DFT results

Calculations on MgZr3N in Pmmm (at 12 GPa) with hybrid DFT (HSE06) yield a computed band gap of 0.00 eV. Calculations on Mg₂ScWSO₅ in #1 with hybrid DFT (HSE06) yield a density of states within about 0.4 eV of the Fermi level of 0.232 states/eV per atom and an energy of mixing from Mg2ScWO6 and Mg2ScWS6 in the R3 structure of 61.86 meV/atom. Calculations on KLiAl2Si2 in P4mm with DFT (LDA) yield a formation energy of -0.12 eV/atom. With rVV10, we obtain for HfNbS₂Te₂ in #156 (remark: without LO-TO splitting) a highest zone-center phonon of 301 cm-1. Calculations on cubic YOH in #216 with DFT (r2SCAN) yield a highest zone-centre vibration of the computed cell of 1091 cm⁻¹. With HISS, we obtain for magnesium scandium sulfide (MgScS₂) in #166 a computed band gap of 0.00 eV. With r2SCAN+D3(BJ)-ATM, we obtain for yttrium hafnium niobium silicide (Y₂HfNbSi₂) in #115 a density of states within about 0.2 eV of the Fermi level of 0.722 states/eV per atom. Calculations on calcium copper oxide (CaCuO₂) in #123 ((110) biaxial strain, ε = +1.6%) with DFT (r2SCAN) yield a volume of 11.9 Å³/atom. With DFT (PBEsol), we obtain for intermetallic Pd₄Pt₄Ag in #139 a transverse speed of sound in a polycrystal of 2.109 km/s and an elastic Debye temperature of 287.0 K. With WC, we obtain for RuAl2 in Fddd (-0.5% biaxial strain in the (100) plane) (remark: doubtful: the gap is so narrow that the bands may be crossed or inverted) a computed band gap of 0.12 eV. Measurements on unstrained RuAl2 (Fddd) find a band gap of 0.3 eV (polycrystal, 95% dense, Arrhenius fit of resistivity above 500 K). With DD-RSH-CAM, we obtain for ordered In₀.₇₅Al₀.₂₅As in #156 (+1.5% (0001) biaxial strain, out-of-plane dimension fixed) a computed smallest direct gap of 0.694 eV. Calculations on intermetallic InGa₅Bi₆ in #156 (under 2 GPa pressure) with DFT (PBEsol) yield a volume of 31.3 Å³/atom.